Computed values

With PBEsol, we obtain for a neutral potassium vacancy defect in K2SnO3 (#62) (24-atom supercell, elemental reference states) an E_f of 3.9 eV. With PW91, we obtain for a substitutional arsenic impurity at the carbon site (site 2 of 2) in Si2CGe (#156) (1/8 substitution) a density of states within about 0.4 eV of the Fermi energy of 0.131 states/eV per atom. Calculations on the (11-20) surface of TaSiC2 (R3m) (9.6 Å film) with r2SCAN yield a density of states within about 0.2 eV of the Fermi energy of 0.227 states/eV per atom. With PBE, we obtain for Bi substituting for Sb in beta-AgMgSb (P4/nmm) (1 in 8) a substitution energy E_sub of 0.2 eV. Calculations on InTe (#160) with r2SCAN+D3(BJ) yield a calculated energy band gap of 0.5 eV. In experiments on InTe (tetragonal TlSe-type, I4/mcm), the band gap is 0.4 eV (77 K, scanning tunnelling spectroscopy). Calculations on 1T-HfS2 (P-3m1) with HSE06@PBE yield a calculated energy band gap of 1.9 eV. As measured, it has a band gap of 1.9 eV. Calculations on the tetragonal SrTiO3 (100) surface (d_slab = 11.0 Å) with PBEsol yield a calculated energy band gap of 2.5 eV. Experimentally, SrTiO3 (perovskite, I4/mcm) has a band gap of 3.25 eV (single crystal, 8 K, time-gated photoluminescence). Calculations on a sheet of Mo4Se5S3 (Cm) (2 layers) with LDA (remark: doubtful) yield an EA of 4.3 eV. With PBEsol, we obtain for MgSnS2 (#123) (remark: doubtful: it includes the strain energy of another functional's geometry) a heat of formation of -0.9 eV/atom. Calculations on TiGeO4 (#109) with PBE yield a heat of formation of -2.3 eV/atom. With optB88-vdW, we obtain for Hf2ZrS4Te2 (#12) a calculated lowest direct bandgap of 0.820 eV. Calculations on the VSb2 (101) surface (#140) (d_slab = 8.4 Å) with PET-OMat-S (machine-learned potential) yield a γ_surf of 0.7 J/m^2. With SCAN, we obtain for B2 NiAl a density of states within about 0.4 eV of the Fermi energy of 0.424 states/eV per atom. With PBEsol, we obtain for TiPtNiAl3 (Amm2) a lattice parameter a of 3.685 Å, a b lattice parameter of 3.880 Å, a unit-cell edge length c of 11.70 Å, a crystal density of 7.593 g/cm3, a mean NN distance of 2.632 Å and a shortest interatomic distance of 2.609 Å. With PET-MAD-S 1.6 (machine-learned potential), we obtain for the pyrite-type SiP2 (001) surface (#205) (d_slab = 8.5 Å) a γ_surf of 0.6 J/m^2. Calculations on a substitutional nitrogen impurity at the oxygen site (site 1 of 4) in ordered Mg0.25Zn0.75O (#156) (1/16 substitution) with PBEsol0 (remark: doubtful) yield a total spin magnetic moment of the cell of 1 μ_B. Calculations on the Ga2Al2GeO8 (001) surface (#12) (d_slab = 22.9 Å) with PBEsol yield a γ_surf of 1.6 J/m^2. With PET-OMat-S (machine-learned potential), we obtain for the V2B3 (001) surface (#63) (d_slab = 8.9 Å) a γ_surf of 3.6 J/m^2. With HSE06, we obtain for the TiO2 (010) surface (#62) (d_slab = 5.7 Å) a calculated energy band gap of 5.0 eV. Experimentally, bulk TiO2 (phase not stated) has a band gap of 3.0 eV (bulk). With PBE, we obtain for a neutral potassium vacancy defect in K2HCl (#166) (periodic cell with 28 atoms) an average outward breathing displacement of the defect's nearest neighbours of 0.256 Å and a largest displacement of a host atom of 0.372 Å. Calculations on MgSn3O4 (#25) with PBE+D3(BJ) yield a lattice parameter a of 3.798 Å, a b lattice parameter of 7.704 Å, a unit-cell edge length c of 4.696 Å, a crystal density of 5.372 g/cm3, a mean NN distance of 2.110 Å and a mean interlayer distance of 4.696 Å. Calculations on a neutral chlorine vacancy defect in a sheet of Cu2WP2Cl2 (periodic cell with 28 atoms) with r2SCAN+rVV10 (remark: doubtful) yield an EA of 4.6 eV. Calculations on Sn4S5Se3 (Pm) with LAK (remark: doubtful) yield an electron band mass of 0.37 m₀. With PBEsol, we obtain for the omega-phase Ti (0001) surface (d_slab = 4.7 Å) a WF of 4.1 eV. As measured, Ti (hcp, P63/mmc) has a work function of 4.45 eV ((0001) face).